Calculated properties

## AgNiBr3 (R-3)
hybrid DFT (HSE06) results
computed energy gap: 3.10 eV

## vanadium monoxide (Pmmn)
r2SCANh results
computed energy gap: 2.89 eV

## TaSr₂O₃N (Cmcm)
r2SCANh results
computed energy gap: 2.00 eV

## Eu₃CaN₂H₂ (Cm)
DFT (r2SCAN) results
computed energy gap: 0.00 eV

## SnMg₂Se₄ (I-4)
r2SCAN+rVV10 results
computed energy gap: 1.85 eV

## NbLiSe₂ (P6₃/mmc)
HSEsol results
computed energy gap: 0.98 eV

## LiSbSe2 (P-3m1)
hybrid DFT (HSE06) results
computed energy gap: 1.04 eV

## Ge₂SiO₆ (Pmc2₁)
hybrid DFT (HSE06) results
computed energy gap: 4.49 eV

## Mg₂RaCl₆ (P-31m)
r2SCAN+rVV10 results
computed energy gap: 5.98 eV

## Sc₂Gd (P6/mmm)
DFT-PBE results
computed energy gap: 0.00 eV

## Fe₄Cs₆O₉ (C2)
DFT (r2SCAN) results
computed energy gap: 2.35 eV

## WSeS (Pnma)
hybrid DFT (HSE06) results
computed energy gap: 1.55 eV
measured: WSeS (P3m1): optical gap = 1.9 eV (film, 1 layer, 0 K, photoluminescence)

## LiBaPO4 (P63)
hybrid DFT (HSE06) results
computed energy gap: 6.47 eV

## Sr7Ca9Ni2 (P-6m2)
DFT (r2SCAN) results
computed energy gap: 0.00 eV

## CsAgF2 (P3121)
hybrid DFT (HSE06) results
computed energy gap: 3.34 eV

## BaI8 (Cmme)
DFT-PBE results
computed energy gap: 1.53 eV

## CuBiSCl₂ (Cmcm)
hybrid DFT (HSE06) results
computed energy gap: 1.64 eV
measured: band gap = 1.25 eV (orthorhombic Cmcm, powder, UV-vis-NIR diffuse reflectance)

## ScTlF₄ (I4/mcm)
hybrid DFT (HSE06) results
computed energy gap: 5.64 eV

## NbI₂Cl₂ (Immm)
hybrid DFT (HSE06) results
computed energy gap: 1.88 eV

## TlRbO₂ (R-3m)
hybrid DFT (HSE06) results
computed energy gap: 2.11 eV

## CuAgTl₂Te₂ (Pmc2₁)
hybrid DFT (HSE06) results
computed energy gap: 0.82 eV

## IrBa₃Br₃ (Pm-3m)
HSE06 with spin-orbit coupling results
computed energy gap: 1.10 eV

## YbBrCl (Pnma)
hybrid DFT (HSE06) results
computed energy gap: 3.31 eV

## strontium metatantalate (P4/mmm)
DFT-PBEsol results
computed energy gap: 2.14 eV
measured: SrTa2O6 (orthorhombic, Pnma): band gap = 4.4 eV

## InNbO3 (R3m)
hybrid DFT (HSE06) results
computed energy gap: 1.31 eV

## Au₂MgF₈ (P-1)
hybrid DFT (HSE06) results
computed energy gap: 3.37 eV

## BeAl3ZrN5 (R3m)
hybrid DFT (HSE06) results
computed energy gap: 2.99 eV

## La2CoSnO6 (P21/c)
r2SCAN+U results
computed energy gap: 3.43 eV

## AgTl₂BS₃ (R3)
hybrid DFT (HSE06) results
computed energy gap: 2.69 eV

## Cs2Sr(O2)2 (I-42d)
hybrid DFT (HSE06) results
computed energy gap: 4.27 eV

## Mn₂V₃ (P4/nmm)
DFT (r2SCAN) results
computed energy gap: 0.00 eV

## Bi₂PbTl (P-6m2)
DFT (r2SCAN) results
computed energy gap: 0.00 eV